When Ru4LaSb12 in Im-3 is calculated with LAK, the V/N is 25 Å^3/atom.
When Mn3B4 in Immm is calculated with r2SCAN+rVV10, the net spin moment is 1.0 μ_B/atom.
When orthorhombic InLaO3 is calculated with MS2, the ΔH_f is -2.6 eV atom⁻¹.
When Sn3CdCs2Se8 (P212121) is measured, the volume is 33.44 Å³/atom (293 K, diffraction). We ran vdW-DF-cx on Sn3CdCs2Se8 in P212121 and found that its V/N is 33 Å^3/atom.
We ran PBEsol on VOCl in Pmmn (remark: in its own antiferromagnetic order) and found that its net spin moment is 0.0 μ_B/atom.
We ran vdW-DF-cx on ThCr2Si2-type Pd2BaAs2 and found that its V/N is 21 Å^3/atom.
When Pd2ZrGa in Fm-3m is calculated with vdW-DF2, the V/N is 18 Å^3/atom.
As measured, YH2 (Fm-3m) has a = 5.205 Å. When delta-YH2 in Fm-3m is calculated with HSE06+D3, the lattice constant a is 5.120 Å.
Experiment gives BaCO3 (Pnma) a formation enthalpy of -1216.3 kJ/mol, or -2.5212 eV/atom (witherite, 298 K). We ran HSE06 on witherite (BaCO3) in Pnma and found that its ΔH_f is -2.4 eV atom⁻¹.
We ran MACE-MPA-0 (a learned potential that was trained on PBE), at its own relaxed structure and not DFT's on YAu3 in Pmmn and found that its V/N is 20 Å^3/atom.
We ran r2SCANh on AlZr3 in Pm-3m and found that its elastic stiffness c33 is 163 GPa, its elastic stiffness c44 is 80.4 GPa and its elastic stiffness c66 is 80.4 GPa.
We ran revTPSS on CsGeI3 in R3m and found that its ΔH_f is -0.9 eV atom⁻¹.
In the lab, Al3Na5F14 (P4/mnc) shows a volume of 11.63 Å³/atom (diffraction). When Al3Na5F14 in P4/mnc is calculated with optB88-vdW, the V/N is 12 Å^3/atom.
When tetragonal Na3SbS4 in P-421c is calculated with revPBE+D3, the highest Γ phonon frequency (with NAC) is 393 cm⁻¹.
When AuEuSb (P63/mmc) is measured, a = 4.669, c = 8.486 Å (Ni2In type, powder, X-ray diffraction). When AuEuSb in P63/mmc is calculated with HSEsol, the lattice constant a is 4.656 Å and the unit cell dimension c is 8.447 Å.
We ran RPBE on tetragonal zircon VBiO4 in I41/amd and found that its orientation-averaged shear modulus G is 33.1 GPa, its effective isotropic Young modulus Y is 89.0 GPa, its isotropic Poisson ratio ν is 0.344, its elastic stiffness c11 is 142 GPa, its elastic stiffness c12 is 39.0 GPa and its elastic stiffness c13 is 75.3 GPa.
As measured, HgCl (I4/mmm) has a formation enthalpy of -132.6 kJ/mol, or -0.6872 eV/atom (tetragonal, 298 K). When HgCl in I4/mmm is calculated with SCAN, the ΔH_f is -0.7 eV atom⁻¹.
Experiment gives K3SbS4 (Cmc21) a volume of 29.12 Å³/atom (diffraction). When K3SbS4 in Cmc21 is calculated with r²SCAN, the V/N is 29 Å^3/atom.
In the lab, LiPd2Ge (Fm-3m) shows a Debye temperature of 244 K (from the heat capacity's T³ term, on a polycrystal). We ran RPBE on Heusler LiPd2Ge in Fm-3m and found that its longitudinal sound speed is 4.21 km/s, its transverse sound velocity is 1.87 km/s and its Debye temp. is 245 K.
We ran MS2 on ZnBaF4 in Cmc21 and found that its elastic stiffness c33 is 76.6 GPa, its elastic stiffness c44 is 18.4 GPa and its elastic stiffness c66 is 28.6 GPa.
When TlAsS2 in P21/c is calculated with B3LYP (remark: it relaxed far from the starting structure), the lattice constant a is 6.573 Å, the b is 11.941 Å, the unit cell dimension c is 14.344 Å and the β angle is 107.35 °.
Measurements on NiS2 (Pa-3) find a formation enthalpy of -125 kJ/mol, or -0.431 eV per atom. When pyrite-type NiS2 is calculated with r2SCAN+D3, the ΔH_f is -0.5 eV atom⁻¹.
We ran r²SCAN on UAs2 in P4/nmm (remark: in its own antiferromagnetic order) and found that its net spin moment is 0.0 μ_B/atom.
When GdAg2 (I4/mmm) is measured, a = 3.726 Å (C11 type). When GdAg2 in I4/mmm is calculated with r2SCAN+D4, the lattice constant a is 3.727 Å and the unit cell dimension c is 9.274 Å.